MnCo2Pd4Pt (Fmm2) / PBEsol / density of states within about 0.2 eV of the Fermi energy: 1.016 states/eV per atom / spin polarisation near the Fermi level: -66.60 % / maximum local spin moment: 3.714 Bohr magnetons
Au2ZnGa3 (P42/mcm) / r2SCAN / atomic volume: 18.7 Å3/atom
potassium copper fluoride (KCuF6) (R-3, #148) / r2SCAN / second-order elastic constant C44: 6.61 GPa / vL (polycrystal): 3.220 km/s / speed of sound (shear waves, polycrystal): 1.687 km/s / θD^el: 236.5 K
columbium (Im-3m, #229), -0.8% biaxial strain in the (110) plane / optB88-vdW / atomic volume: 18.2 Å3/atom; vs lab value: unstrained Nb (Im-3m): volume 17.98 Å³/atom (diffraction)
sodium cadmium fluoride (NaCdF3) (R3c, #161), -2% uniaxial strain along [11-20] / r2SCAN / onset energy of strong light absorption (abs. coeff. 10/μm): 5.633 eV / reflectance R at λ = 589 nm: 3.436 % / optical constant n at 589 nm: 1.455 / imaginary refractive index (589 nm): 0.000 / optical constant n at 193 nm: 1.617 / imaginary refractive index (193 nm): 0.259
MgHg2ZnTe4 (P-4m2), on the lattice of CdHg2ZnTe4 / PBEsol / compression modulus: 41 GPa
In4B2P3As3 (P3m1, #156) / PBEsol / second-order elastic constant C44: 28.87 GPa / Poisson's ratio (Voigt–Reuss–Hill average): 0.316 / theoretical Vickers hardness (Hv, empirical model): 4.493 GPa / vL (polycrystal): 4.677 km/s / speed of sound (shear waves, polycrystal): 2.425 km/s / θD^el: 289.1 K
cinnabar CdTe (P3121) / r2SCAN / atomic volume: 31.5 Å3/atom; vs lab value: CdTe (F-43m): volume 34.01 Å³/atom (diffraction)